Simulation summary

formula & space group & case & theory & remark & result & observed \\
\hline
trigonal MgZn$_{3}$O$_{4}$ & P3m1 & neutral antisite magnesium on the zinc sublattice (Mg$_\text{Zn}$) (site 1 of 6), supercell size: 48 atoms, reference: pure elements & r2SCAN meta-GGA & - & ΔE$_{f}$ -2.6 eV & - \\
monoclinic Ni$_{3}$Sn$_{4}$ (001) & C2/m & 15.0 Å slab & DFT (PBE) & - & calculated E$_{g}$ 0.0 eV & bulk Ni3Sn4 (C2/m): band gap 0 eV (metallic, no gap) \\
rhombohedral GaAlNAs (11-20) & R3m & 5.3 Å slab & DFT (PBE) & - & surface energy σ 0.4 J/m2 & - \\
VMoS2Se2 & P3m1 & As substituting for S (next to 3 Mo), 1 in 8 & DFT-LDA & - & density of states N(E) averaged over approximately E$_{F}$ ± 0.4 eV 0.466 states/eV per atom; spin polarization near the Fermi level -13.23 %; net spin magnetization integrated over the cell 2.464 Bohr magnetons; largest on-site spin moment 0.646 Bohr magnetons & - \\
trigonal BaSrGa$_{3}$Al (11-20) & P3m1 & 8.8 Å slab & PET-OMAD-S (machine-learned potential) & - & surface energy σ 0.8 J/m2 & - \\
hexagonal SrAu$_{2}$ (11-20) & P6/mmm & 9.6 Å slab & WC & doubtful: it includes the strain energy of another functional's geometry & surface energy σ 1.0 J/m2 & - \\
monoclinic Ta$_{4}$MoS$_{10}$ & Cm & free-standing 2D crystal, 1-layer-thick film & r2SCAN meta-GGA & - & density of states N(E) averaged over approximately E$_{F}$ ± 0.2 eV 0.461 states/eV per atom & - \\
ZrPI & - & Te substituting for I in a sheet, 11.1% Te & r²SCAN+rVV10 & doubtful & WF 6.6 eV & - \\
tetragonal TlSe & I4/mcm & - & DFT (PBE) & doubtful: it includes the strain energy of another functional's geometry & E$_{f}$ -0.2 eV/atom & formation enthalpy -61.1 kJ/mol, or -0.317 eV/atom (tetragonal, 298 K) \\
rhombohedral RhPt & R-3m & neutral rhodium vacancy (V$_\text{Rh}$), supercell size: 32 atoms & DFT (PBEsol) & - & density of states N(E) averaged over approximately E$_{F}$ ± 0.4 eV 1.553 states/eV per atom & - \\
rhombohedral Ga$_{2}$Al$_{3}$As$_{4}$Sb (11-20) & R3m & 8.2 Å slab & PBE+D3 & doubtful: it includes the strain energy of another functional's geometry & surface energy σ 0.8 J/m2 & - \\
orthorhombic Ge$_{2}$TeSe & Pmc2$_{1}$ & free-standing 2D crystal, 1-layer-thick film & PBE0@PBE & - & calculated lowest direct band-gap energy E$_{dir}$ 1.846 eV & - \\
orthorhombic MnCoF$_{4}$ (100) & Cmmm & 10.1 Å slab & DFT (PBEsol) & not the ground state & WF 5.2 eV & - \\
Sr2Pd3Pt & R-3m & - & AM05 & doubtful: it includes the strain energy of another functional's geometry & E$_{f}$ -0.6 eV/atom & - \\
Bi4O4Cl3Br & Amm2 & neutral Bi interstitial, 24-atom cell, from the pure elements & DFT (PBE) & - & ΔE$_{f}$ 3.1 eV & - \\
ZrSiO4 & I41/amd & (100) surface, 9.9 Å film & DFT (PBE) & - & electron affinity (EA) 3.2 eV & - \\
tetragonal HfZrC$_{2}$ (110) & P4/mmm & 11.6 Å slab & PW91 & - & density of states N(E) averaged over approximately E$_{F}$ ± 0.2 eV 0.170 states/eV per atom & - \\
MgZnSi2N4 & P21 & O substituting for N (site 2 of 4), 1 in 16 & r2SCAN meta-GGA & - & calculated largest E$_{g}$ near the Fermi energy 3.424 eV; calculated ε(lowest unoccupied) − ε(highest occupied) 0.000 eV & - \\
hexagonal ZnS (10-10) & - & 13.3 Å slab & DFT (PBE) & - & E$_{vac}$ − E$_{VBM}$ 6.0 eV & ZnS (phase not stated): ionisation energy 7.6 eV \\
Cd4Se3S & P-43m & - & PBEsol+D3(BJ) & - & E$_{f}$ -0.5 eV/atom & - \\
monoclinic NaLiCO$_{3}$ & C2/m & - & DFT (PBEsol) & - & mean interatomic distance between lithium and its 6 nearest neighbouring atoms 2.357 Å & - \\
Janus SnSSe & - & free-standing 2D crystal, N = 2 layers & HSE06@PBE & - & calculated E$_{g}$ 1.5 eV & SnSSe (alloy, P-3m1): band gap 1.59 eV (nanostructure, diffuse reflectance) \\
monoclinic SnGe$_{2}$Te$_{3}$ (010) & Cm & 8.6 Å slab & r2SCAN meta-GGA & - & E$_{vac}$ − E$_{VBM}$ 4.9 eV & - \\
orthorhombic Ag$_{3}$PS$_{4}$ (100) & Pmn2$_{1}$ & 3.8 Å slab & PBE0@PBE & - & calculated lowest direct band-gap energy E$_{dir}$ 3.603 eV & bulk Ag3PS4 (Pmn21): band gap 2.43 eV (powder, diffuse reflectance) \\